Calculated properties

Task: estimate the PBE result for Al₃NPAs(112̄0) surface [P3m1, no. 156] (thickness t = 3.7 Å).
Answer: calculated direct band gap 1.657 eV

Q: What does LDA give for LaN [Fm-3m]?
A: The V/N is 18 Å³ per atom.
Experiment gives it a volume of 18.30 Å³/atom (diffraction).

Q: What does MACE-MPA-0 (machine-learned potential) give for Ga₄Al₂P₃SbAs₂ [Cm, no. 8]?
A: The longitudinal sound velocity v_l (polycrystalline) is 5.417 km s⁻¹, the isotropic aggregate V_S is 2.938 km s⁻¹ and the Debye temperature (elastic) is 342.4 K.

Q: What does PBE give for rhombohedral cadmium metastannate(0001) surface (thickness t = 10.0 Å)?
A: The calculated direct band gap is 1.733 eV.
Experimentally, bulk CdSnO3 (ilmenite, R-3) has a band gap of 3.07 eV.

Task: estimate the AM05 result for SnGe₂Se₃(112̄0) surface [P3m1, no. 156] (thickness t = 4.0 Å).
Answer: ionization potential (IP) 4.7 eV

Q: What does LDA give for the neutral hydrogen interstitial in GaBNSb [R3m, no. 160] (cell size N_atoms = 28)?
A: The D(E) averaged from about 0.4 eV below to about 0.4 eV above E_F is 0.124 states/eV per atom.

Task: estimate the PBEsol+D3(BJ) result for zinc replacing aluminum (6-fold site) in Ga₂Al₂SiO₈ [Cm, no. 8] (1 out of 4) (remark: doubtful).
Answer: cell spin magnetic moment 1 Bohr magnetons

Q: What does r2SCAN give for monoclinic NiP2 [C2/c]?
A: The V/N is 15 Å³ per atom.
Experimentally, NiP2 (C2/c) has a volume of 14.59 Å³/atom (diffraction).

Q: What does r2SCAN give for indium metal(001) surface [I4̄3d, no. 220] (thickness t = 9.0 Å)?
A: The WF is 3.9 eV.
In experiments on In (tetragonal, In type, I4/mmm), the work function is 4.08 eV.

Q: What does HSE06+D3(BJ) give for indium monoantimonide-I(110) surface (thickness t = 9.3 Å)?
A: The electron affinity is 3.7 eV.
As measured, it has an electron affinity of 4.59 eV (single crystal, (110) face, photoelectric threshold minus gap).

Q: What does LDA give for a 2D slab of indium(II) sulfide [P6₃/mmc, no. 194] (2 monolayers)?
A: The calculated bandgap is 1.4 eV.
In experiments on bulk InS (orthorhombic, Pnnm), the band gap is 1.9 eV.

Q: What does PBE give for the (110) surface of CuCoAl2 [P4/mmm] (8.0 Å film) (remark: doubtful: it includes the strain energy of another functional's geometry)?
A: The specific surface energy is 1.5 J m-2.